First-principles data

tetragonal ordered Hf$_{0.75}$Zr$_{0.25}$Se$_2$ (No. 111); PBEsol; volume: 23.0 Å³ per atom
monoclinic hafnium(IV) oxide; PBE; density: 9.850 g/cm³; mean distance to the nearest neighbour: 2.087 Å; lattice constant a: 5.161 Å; lattice constant b: 5.212 Å; lattice constant c: 5.353 Å; β of the conventional cell: 99.66 ° [observed: density 10.108 g/cm³ (monoclinic, baddeleyite type, 298 K, X-ray density), a = 5.117, b = 5.175, c = 5.291 Å (on the paper's own axes)]
cubic V$_2$FeSi (No. 225); PET-OMat-S (machine-learned potential) (remark: not the ground state; without LO-TO splitting); top optical phonon: 354 cm⁻¹
Ni3Ag3Sn2 (Amm2), -1% biaxial strain in the (001) plane; PBEsol; calculated band gap: 0.00 eV
monoclinic ordered Sn$_{0.5}$Ge$_{0.5}$O (No. 8); rev-vdW-DF2; volume: 16.6 Å³ per atom
orthorhombic cadmium metastannate (No. 62), +2.25% uniaxial strain along [010]; PBE; volume: 12.8 Å³ per atom
trigonal ordered HfSSe$_{0.5}$Te$_{0.5}$ (No. 156); r2SCAN+rVV10; density of states within about 0.2 eV of the Fermi level: 0.111 states/eV per atom
tetragonal In$_3$Sb$_2$As (No. 119); PBE; volume: 34.1 Å³ per atom
tetragonal K$_2$TaSbO$_6$ (No. 123); r2SCAN; volume: 12.6 Å³ per atom
orthorhombic FeCoPtNi (No. 47); SevenNet-l3i5 (machine-learned potential); lowest optical phonon at the zone centre (negative if imaginary): 61.50 cm⁻¹
cubic FeMn$_3$ (No. 221); optB88-vdW (remark: doubtful); volume: 10.6 Å³ per atom
gallium(III) antimonide-I; vdW-DF-cx; volume: 28.8 Å³ per atom
CuAl2O2S2 (Imma), +0.5% uniaxial strain along [010]; PBEsol; lattice constant a: 5.944 Å; lattice constant b: 7.205 Å; lattice constant c: 8.454 Å; density: 3.919 g/cm³; mean distance to the nearest neighbour: 2.025 Å; shortest distance from Al to its first shell of neighbours: 1.891 Å
orthorhombic Ti$_4$RhAl$_7$ (No. 47); PBE; energy of formation: -0.48 eV per atom
orthorhombic W$_2$MoN$_3$ (No. 44), -1.2% biaxial strain in the (001) plane; PBEsol; density of states within about 0.4 eV of the Fermi level: 0.508 states/eV per atom; energy relative to the unstrained cell: 7.541 meV/atom; mean in-plane stress, positive in tension: -10.06 GPa
rhombohedral ordered Cd$_{0.2}$Zn$_{0.8}$O (No. 160); SevenNet-0 (machine-learned potential); volume: 13.3 Å³ per atom